Crystal & Symmetry & experiment & Theory & Remark & Result \\
\hline
barium oxide & P6$_{3}$/mmc, hexagonal & BaO (NaCl type, Fm-3m): smallest direct gap 3.98 eV (single crystal, 2 K, direct gap at X point); BaO (rocksalt, Fm-3m): band gap 4.0 eV & HSE & - & calculated least direct gap 4.10 eV; calculated band gap with spin-orbit coupling 3.82 eV \\
Y$_{7}$As$_{3}$Se$_{6}$ & C2/m, monoclinic & - & HSE & - & calculated least direct gap 0.54 eV; calculated band gap with spin-orbit coupling 0.40 eV \\
Y$_{2}$Nb$_{2}$O$_{7}$ & I4$_{1}$md, tetragonal & - & HSE & - & calculated least direct gap 0.98 eV \\
ordered Sn$_{0.1}$Ge$_{0.9}$ & I-4, tetragonal & Sn0.1Ge0.9 (alloy, Fd-3m): smallest direct gap 0.53 eV (film, 59 nm, 82 K, photovoltage spectroscopy) & HSE & - & calculated least direct gap 0.47 eV; calculated band gap with spin-orbit coupling 0.36 eV; density 5.34 g/cm³; energy above competing phases 18 meV/atom \\
Dy4Sn3O12 & P-1 & - & HSE & 4f levels left out & calculated least direct gap 4.49 eV \\
Sr$_{2}$MgO$_{2}$Cl$_{2}$ & I4/mmm, tetragonal & - & HSE & - & calculated least direct gap 5.59 eV \\
NaAlSiTeSe$_{2}$S & P1, triclinic & - & HSE & - & calculated least direct gap 2.85 eV; calculated band gap with spin-orbit coupling 2.84 eV \\
Rb$_{2}$CaSiO$_{4}$ & Pca2$_{1}$, orthorhombic & - & HSE & - & calculated least direct gap 5.21 eV \\
AgRhO$_{3}$ & P-1, triclinic & - & r²SCANh & - & calculated least direct gap 0.55 eV; density 6.81 g/cm³; energy above competing phases 117 meV/atom \\
SrCa2GeI2 & Fddd & - & HSE & - & calculated least direct gap 1.26 eV \\
MgHg$_{4}$SeS$_{4}$ & P2$_{1}$, monoclinic & - & r²SCAN+rVV10 & - & calculated least direct gap 0.52 eV \\
Ba$_{2}$CaH$_{6}$ & Cmce, orthorhombic & - & HSE & - & calculated least direct gap 3.40 eV \\